Compound  Symmetry  Functional  Result  measured
HfZr<sub>3</sub>S<sub>8</sub>  No. 121  SevenNet-0 (machine-learned potential)  enthalpy of formation -1.39 eV/atom  -
B3 ZnO  -  DFT-LDA  mean atomic volume 11.4 Å^3/atom  ZnO (P63mc): volume 11.90 Å³/atom (293 K, diffraction)